[DFT-PBEsol] triclinic HfAg2BaTeS2Se (space group P1, No. 1) (remark: doubtful): harmonic mean of the directional hole effective masses = 0.659 m₀
[DFT-r2SCAN] rhombohedral WCdZnCaO6 (space group R3, No. 146): optical reflectivity at a wavelength of 589 nm = 15.64 %, refractive index at 589 nm = 2.308, extinction coefficient at 589 nm = 0.000, refractive index at 193 nm = 1.700, extinction coefficient at 193 nm = 0.639
[PET-OMat-S+D3(BJ) (machine-learned potential)] orthorhombic rubidium gold germanide (Rb3AuGe4) (space group Pmmn, No. 59): mean atomic volume = 32.0 Å3/atom [experiment: volume = 32.68 Å³/atom (diffraction)]
[MACE-MPA-0 (machine-learned potential)] monoclinic lanthanum molybdenum oxide (La2Mo4O15) (space group P2_1/c, No. 14), +0.5% biaxial strain in the (001) plane: mean atomic volume = 15.5 Å3/atom
[PET-OMat-S (machine-learned potential)] β-CuCNS (space group R3m, No. 160), -2% biaxial strain in the (10-10) plane: total energy per atom referenced to zero strain = 5.784 meV/atom, mean in-plane stress (negative in compression) = -2.678 GPa
[DFT-PBEsol] tetragonal barium cobalt platinum nitride (Ba2CoPtN) (space group P4/mmm, No. 123), at 4 GPa: relative volume change = -4.913 %
[DFT-PBEsol] C40 TaSi2: ΔEf = -0.58 eV/atom [experiment: formation enthalpy = -119 kJ/mol (298 K)]
[DFT-r2SCAN] orthorhombic cesium gold mercury sulfide (CsAuHgS2) (space group Cmme, No. 67): ΔEf = -0.65 eV/atom
[PBEsol+D3] monoclinic Mg3Cd3S4Se2 (space group C2/m, No. 12): ΔEf = -1.12 eV/atom
[DD-RSH-CAM] Cs2TeAt6 (space group I4/mmm): calculated minimum direct energy gap = 2.098 eV
[DFT-PBEsol] HgVC4N4S4 (space group I-4): ΔEf = 0.12 eV/atom
[MS-PBEl] AlGa3AsSb3 (space group P3m1): density of electronic states g(E) within roughly 0.2 eV on either side of the Fermi level = 0.031 states/eV per atom